Cs₂CaMgF₆ (No. 225) by HSE06 → calculated E_g^dir 9.49 eV
elpasolite-type K2NaGaF6 (Fm-3m) by HSE06 → calculated E_g^dir 8.54 eV, theoretical density 3.31 g/cm³, decomposition energy ΔE_d (compound minus competing phases) -35 meV atom⁻¹
zirconium titanate (No. 13) by HSE06 → calculated E_g^dir 4.50 eV, theoretical density 4.41 g/cm³, decomposition energy ΔE_d (compound minus competing phases) 36 meV atom⁻¹ [measured: ZrTiO4 (alloy, Pbcn): band gap 3.65 eV (diffuse reflectance at room temperature); ZrTiO4 (orthorhombic, Pbcn): density 5.15 g/cm³ (theoretical density from unit cell)]
BaTh₂S₅ (No. 140) by r²SCAN → calculated E_g^dir 1.59 eV
Zr₂Br₃Cl (No. 6) by HSE06 → calculated E_g^dir 1.22 eV
IrPS (No. 29) by HSE06 → calculated E_g^dir 3.34 eV
CoSbO₄ (No. 13) by r2SCAN+U → calculated E_g^dir 1.94 eV
K₃(CO₃)F (No. 167) by HSE06 → calculated E_g^dir 5.87 eV
KAuTe (No. 72) by HSE06 → calculated E_g^dir 2.78 eV
K₂NaAlP₂ (No. 72) by r²SCAN → calculated E_g^dir 2.40 eV
AgPbO₂Cl (No. 63) by HSE06 → calculated E_g^dir 1.94 eV, theoretical density 6.53 g/cm³, decomposition energy ΔE_d (compound minus competing phases) 228 meV atom⁻¹
antimony trioxide (No. 199) by PBE → calculated E_g^dir 3.92 eV [measured: Sb2O3 (Pccn): band gap 3.32 eV (powder, UV-Vis diffuse reflectance)]